Compound, Symmetry, System, Theory, Volume [Å³/atom], experiment
LiF, Fm-3m, +1% uniaxial strain along [001], DFT-PBEsol, 8.1, unstrained LiF (Fm-3m): volume = 8.17 Å³/atom (diffraction)
BAl2P2As, I-4m2, -, DFT-PBEsol, 18.0, -
calcite-type ZnCO3, -, at 10 GPa, PET-OMAD-S (machine-learned potential), 8.7, ZnCO3 (R-3c) at ambient pressure: volume = 9.39 Å³/atom (diffraction)
CaCd2As2, P-3m1, -, PET-OMAD-S (machine-learned potential), 23.5, volume = 23.99 Å³/atom (diffraction)
antifluorite K2Se, -, -, DFT-PBEsol, 36.4, volume = 37.69 Å³/atom (diffraction)
L12 Pd3Au, Pm-3m, -, DFT-PBEsol, 15.1, -
rock-salt ScAs, Fm-3m, -2.4% biaxial strain in the (001) plane, MACE-MPA-0 (machine-learned potential), 19.9, unstrained ScAs (Fm-3m): volume = 20.39 Å³/atom (diffraction)
ScAlN2, P-4m2, +0.75% biaxial strain in the (100) plane, PET-OMat-S (machine-learned potential), 12.7, -
wurtzite GaN, P63mc, -, GFN1-xTB (tight binding), 13.0, volume = 11.52 Å³/atom (diffraction)
CaAlSiH, P3m1, -, revPBE+D3(BJ), 16.2, -
hcp Zn, P63/mmc, at 15 GPa, DFT-r2SCAN, 12.6, Zn (P63/mmc) at ambient pressure: volume = 15.21 Å³/atom (diffraction)
BeSTe4, I-4, -, DFT-PBEsol, 26.8, -